Computed values

* cubic perovskite RuCaO3: GGA-PBE V/N 12 Å³/atom [observed: RuCaO3 (Pnma): volume 11.29 Å³/atom (diffraction)]
* MoTaTe2Se2, freestanding sheet: r²SCAN (remark: doubtful) electronic DOS in a window of about ±0.4 eV centered on the Fermi energy 0.511 states/eV per atom
* PtCu intermetallic (space group R-3m), (10-11)-oriented surface, 6.9 Å film: MEAM (force field) specific surface energy 1.7 J/m²
* 1T'-MoTe2, freestanding sheet, 2 layers: PBE+D3(BJ) avg. NN distance rNN 2.725 Å, height difference Δz between the highest and lowest atoms 10.73 Å, mean interlayer d-spacing 6.632 Å
* Bi4AsSe4Br (space group C2/m): PBEsol+D3(BJ) E_form -0.4 eV per atom
* TiVMnFe intermetallic (space group P4mm): GGA-PBEsol lowest zone-centre optic mode frequency (negative when imaginary) 156.2 cm-1
* ZnSnP2 (space group P-4m2), neutral Zn-on-Sn antisite, 32-atom cell, from the pure elements: SevenNet-l3i5 (machine-learned potential) ΔEf 0.2 eV
* BN (space group F-43m), (110) surface, 8.9 Å film: HSE06@PBE CBM depth below vacuum 3.8 eV [observed: BN (cubic, F-43m): electron affinity -0.3 eV]
* MgPb intermetallic (space group Pmma), (100)-oriented surface, 16.0 Å film: r²SCAN (remark: doubtful: the cells may differ in a second way, such as a distortion that only some of them made, so their differences needn't come from the stated change) electronic DOS in a window of about ±0.2 eV centered on the Fermi energy 0.362 states/eV per atom
* ordered W0.5Mo0.5Ge0.5Si1.5 (space group P4mm), (110)-oriented surface, 6.8 Å film: PW91 (remark: doubtful: it includes the strain energy of another functional's geometry) specific surface energy 2.0 J/m²
* ordered In0.5Ga0.5Se (space group P3m1), freestanding sheet, 3 layers: r2SCAN+D3(BJ) cleavage energy 0.3 J/m²
* LiCu2F5 (space group Cmcm): GGA-PBEsol lattice parameter a 3.831 Å, lattice constant b 10.29 Å, unit-cell parameter c 9.723 Å, density 3.968 g/cc, avg. NN distance rNN 1.912 Å, shortest nearest-neighbor distance 1.880 Å
* titanium niobium sulfide TiNbS4 (space group Cmmm), substitutional Cl on the S site (next to 2 Nb and 1 Ti), 1 in 16: LDA electronic DOS in a window of about ±0.4 eV centered on the Fermi energy 0.421 states/eV per atom
* Heusler SnRh2Mn (space group Fm-3m), (110)-oriented surface, 8.8 Å film: GGA-PBEsol electronic DOS in a window of about ±0.2 eV centered on the Fermi energy 0.596 states/eV per atom, spin polarization P close to the Fermi level 21.64 %, largest single-site spin moment (m_max) 3.802 μB
* Nb3Bi (space group Pm-3n): r²SCAN density 10.56 g/cc, avg. NN distance rNN 2.756 Å, lattice parameter a 5.354 Å, mean interatomic distance between bismuth and its 12 nearest neighbouring atoms 2.993 Å [observed: a = 5.32 Å (β-W type, high-pressure phase)]
* PtSeTe (space group P3m1), neutral antisite Pt on the Se sublattice, 27-atom cell: GGA-PBE electronic DOS in a window of about ±0.4 eV centered on the Fermi energy 0.306 states/eV per atom
* ScBS3 (space group I-4m2): MACE-MPA-0 (machine-learned potential) V/N 18 Å³/atom
* ordered Ga1.5Al0.5O3 (space group R3), substitutional Si on the Al site, 1 in 4: GGA-PBEsol (remark: doubtful: it includes the strain energy of another functional's geometry) substitution energy 2.8 eV
* indium gallium nitride In2GaN3 (space group P3m1), neutral vacancy on the In sublattice (site 3 of 4), 36-atom cell: GGA-PBEsol net spin magnetisation per cell 2.941 μB, largest single-site spin moment (m_max) 0.260 μB
* orthorhombic WTe2: PBE+D3(BJ) lattice parameter a 3.488 Å, lattice constant b 6.267 Å, unit-cell parameter c 13.57 Å, density 9.829 g/cc, avg. NN distance rNN 2.747 Å, mean interlayer d-spacing 6.786 Å [observed: a = 3.496, b = 6.282, c = 14.073 Å (orthorhombic Td, earlier experimental lattice parameter, on the paper's own axes), density 9.49 g/cm³ (orthorhombic)]
* Li4Pt3Pd3B2 (space group P21), neutral Li-on-Pt antisite (site 1 of 3), 24-atom cell, from the pure elements: PET-OMAD-S (machine-learned potential) ΔEf 0.4 eV
* scandium indium nitride Sc2InN3 (space group Immm), (010)-oriented surface, 6.9 Å film: HSE06 E_vac − E_VBM 4.5 eV
* titanium tantalum aluminum carbide Ti2TaAlC2 (space group P63/mmc), substitutional Mg on the Ti site, 25% Mg: r2SCAN+rVV10 electronic DOS in a window of about ±0.4 eV centered on the Fermi energy 0.406 states/eV per atom
* sodium copper chloride NaCuCl2 (space group P3m1): r2SCAN+D3(BJ) E_form -1.2 eV per atom